Computed values

hybrid DFT (HSE06) predicts that trigonal SrNiSO6 in P312 has a unit-cell edge length a of 4.677 Å, a unit cell dimension c of 5.376 Å, a D_calc of 4.473 g cm⁻³, an average nearest-neighbour interatomic distance of 1.762 Å, a d_min(Ni–first shell) of 1.847 Å and a longest Ni bond length in the first coordination shell of 1.847 Å.
PET-OMat-S (machine-learned potential) predicts that rhombohedral Mg4Pt2PdAg in R-3m has a c44 of 23.13 GPa, a ν (Hill average) of 0.385, a speed of sound (longitudinal, polycrystalline) of 3.816 km s⁻¹, a transverse wave speed cT in a polycrystalline solid of 1.649 km s⁻¹ and a Debye temperature from elastic constants of 217.7 K.
Tersoff (force field) predicts that monoclinic ordered Ge0.75Si0.25 in P21/m (+1% biaxial strain in the (001) plane) has an energy relative to the unstrained structure of 2.368 meV per atom and an average in-plane normal stress (+ tensile, − compressive) of 1.726 GPa.
DFT (r2SCAN) predicts that tetragonal NaBaAgHfS4 in P-42c has an orientationally averaged effective hole mass (harmonic average) of 0.867 m₀ and a configurational energy (I-4 ordering taken as zero) of 5.453 meV per atom.
hybrid DFT (HSE06) predicts that Ba4SnCl10 in I4/m has a CBM effective mass of 1.84 m₀.
DFT (LDA) predicts that W2TaS4Te2 in P3m1 has a near-Fermi-level density of states (DOS, window half-width ≈ 0.2 eV) of 0.350 states/eV per atom.
DFT-PBEsol gives orthorhombic SnZrO3 in Amm2 (remark: without LO-TO splitting) a highest-frequency Γ mode without LO–TO splitting of 576 cm^-1.
DFT-PBEsol gives Rh2Pd3 in R-3m (+1.6% uniaxial strain along [1-100], other dimensions held) a near-Fermi-level density of states (DOS, window half-width ≈ 0.2 eV) of 1.727 states/eV per atom, an energy relative to the unstrained structure of 3.868 meV per atom and a stress along the uniaxial loading direction (positive for tension) of 5.637 GPa.
DFT (r2SCAN) predicts that InBi in P4/nmm (-3.6% biaxial strain in the (100) plane, other dimensions held) has an average in-plane normal stress (+ tensile, − compressive) of -3.027 GPa.
DFT-PBEsol gives tetragonal ordered Pd2AgZn0.5Hg0.5 in P4/mmm a c33 of 170.9 GPa, a c44 of 84.69 GPa, a ν (Hill average) of 0.379, a speed of sound (longitudinal, polycrystalline) of 4.148 km s⁻¹, a transverse wave speed cT in a polycrystalline solid of 1.833 km s⁻¹ and a Debye temperature from elastic constants of 246.9 K.
hybrid DFT (HSE06) predicts that monoclinic Pd3IrTe6 in Cm has a near-Fermi-level density of states (DOS, window half-width ≈ 0.2 eV) of 0.272 states/eV per atom.
DFT-PBEsol gives a sheet of Ge2S3Te (remark: doubtful) a vacuum work function of 5.23 eV.
hybrid DFT (HSE06) gives trigonal PbCd2SeTe2 in P3m1 a ΔEf of -0.52 eV/atom.
hybrid DFT (HSE06) predicts that tetragonal NaAlSe2 in I-42d (+0.8% uniaxial strain along [110]) has an average transverse strain of -0.413 %.
DFT (r2SCAN) predicts that trigonal AlGeP in P3m1 has an orientationally averaged effective hole mass (harmonic average) of 0.181 m₀ and a median optical excitation energy of 4.579 eV.
mBEEF predicts that TiCo4Cu in F-43m (remark: doubtful) has a net magnetic moment μ of 0.84 Bohr magnetons per atom.
DFT-PBEsol predicts that monoclinic Ca2HgO2I2 in C2/m has an energy at which optical absorption first reaches 10 per micrometre of 3.348 eV, a reflectance at 589 nm of 18.86 %, a real part of the complex refractive index at 589 nm of 2.536, an extinction coefficient at 589 nm of 0.000, a real part of the complex refractive index at 193 nm of 1.763 and an extinction coefficient at 193 nm of 2.184.
r²SCAN0 predicts that monoclinic B4PAsBiSb in Pm has a theoretical Eg^dir of 1.710 eV.
DFT (r2SCAN) gives cubic Ni4CuIn in F-43m a ν (Hill average) of 0.352, a speed of sound (longitudinal, polycrystalline) of 5.227 km s⁻¹, a transverse wave speed cT in a polycrystalline solid of 2.497 km s⁻¹ and a Debye temperature from elastic constants of 362.0 K.
DFT (LDA) predicts that trigonal ordered HgBeSe0.5Te1.5 in P3m1 (+2.4% biaxial strain in the (10-10) plane) has a theoretical Eg of 0.00 eV.
TPSS gives YbPt2 in Fd-3m (remark: 4f levels left out) a theoretical Eg of 0.00 eV.
MS0 gives Sn7STe6 in C2/m (remark: doubtful: it includes the strain energy of another functional's geometry) a ΔEf of -0.24 eV/atom.
DFT (r2SCAN) gives BaLuCuFeO5 in P4mm (+0.75% uniaxial strain along [110]) (remark: not the ground state) a net magnetic moment μ of 0.54 Bohr magnetons per atom.
DFT (r2SCAN) gives tetragonal ScPd6Te in P4/mmm a near-Fermi-level density of states (DOS, window half-width ≈ 0.2 eV) of 0.538 states/eV per atom, a Voigt–Reuss–Hill shear modulus of 50.57 GPa, a Hill Young's modulus EH of 136.4 GPa, a c11 of 210.3 GPa, a c12 of 125.9 GPa and a c13 of 122.8 GPa.
LDA (VWN) predicts that L10 NiFe (+2.25% uniaxial strain along [110]) has a near-Fermi-level density of states (DOS, window half-width ≈ 0.2 eV) of 0.703 states/eV per atom, an avg. Fermi velocity vF of 4.211 10⁵ m/s, a spin polarisation in the vicinity of the Fermi level of -25.09 % and a highest spin moment of any atom of 2.501 μB. Measurements on unstrained Fe0.5Ni0.5 (alloy, Fm-3m) find an ordered moment of 2.6 μB (for Fe, neutron diffraction and magnetometry).
HSEsol+SOC predicts that monoclinic La3Cu2Sn4 in C2/m (on the lattice of La3Au2Sn4) has a near-Fermi-level density of states (DOS, window half-width ≈ 0.2 eV) of 0.312 states/eV per atom.
optPBE-vdW predicts that rhombohedral Y6RuO12 in R-3 has a theoretical Eg of 0.00 eV.
PET-OMat-S (machine-learned potential) predicts that rhombohedral Hg3S2Se in R3m has a compression modulus of 45 GPa.
DFT (r2SCAN) gives rhombohedral CdHg2S2Se in R3m (-0.75% biaxial strain in the (0001) plane) an out-of-plane strain normal to (0001) of 0.687 %.
DFT (r2SCAN) predicts that monoclinic HfTa2Se4 in C2/m has a ΔEf of -0.99 eV/atom.
HSE06+D3(BJ) gives triclinic C16H4Cl4N4 in P-1 (+1% biaxial strain in the (001) plane) a V/N of 12.9 A^3/atom. In the lab, unstrained C16H4Cl4N4 (P-1) shows a volume of 12.89 Å³/atom (296 K, diffraction).
HISS gives Ca3Zn3Cd in Imm2 a near-Fermi-level density of states (DOS, window half-width ≈ 0.2 eV) of 0.552 states/eV per atom.